crystal & symmetry & system & functional & remark & result & experimental value \\
\hline
Zr$_3$S & P6$_3$22, no. 182 & - & DFT-LDA & - & shear modulus (Hill average) 41.73 GPa; Young's modulus (Hill average) 112.8 GPa; elastic constant C11 183.0 GPa; elastic constant C12 93.64 GPa; elastic constant C13 102.5 GPa; elastic constant C33 171.7 GPa & - \\
zircon-type HfSiO$_4$ & - & uniaxially strained by -0.5% along [001] & DFT (PBEsol) & doubtful & electron effective mass 3.01 m_e & - \\
Li$_2$CuPS$_4$ & Pc, no. 7 & constrained to the Li$_2$CuSbS$_4$ lattice & DFT (PBEsol) & - & hole mass (harmonic mean over directions) 1.798 m_e & - \\
Sn6N6TeS2 & P-31m & - & DFT (PBEsol) & - & volume 16 Å³/atom & - \\
Cr$_2$Ir & Cmcm, no. 63 & (001)-plane biaxial strain: -1.5% & r2SCAN meta-GGA & - & energy relative to the unstrained cell 6.323 meV/atom; mean in-plane stress, positive in tension -5.236 GPa & - \\
GeF4 & C2/c & +2% biaxial strain in the (010) plane & HSE06+D3 & - & electron effective mass 0.74 m_e & - \\
TiPd2Ag4 & C2/m & - & EAM (force field) & doubtful: it relaxed to a cell whose proportions differ from the given one's by over 8% & volume 16 Å³/atom & - \\
C$_{14}$H$_{12}$F$_{12}$I$_2$N$_2$ & P-1, no. 2 & pressurized to 2 GPa & r2SCAN+D3(BJ) & - & lattice constant a 4.896 Å; lattice constant b 9.202 Å; lattice constant c 10.20 Å; density 2.636 g/cm³; mean distance to the nearest neighbour 1.256 Å; shortest distance from I to its first shell of neighbours 2.161 Å & C14H12F12I2N2 (P-1): a = 5.241, b = 9.739, c = 10.387 Å (single crystal, 90 K, single-crystal XRD, on the paper's own axes) \\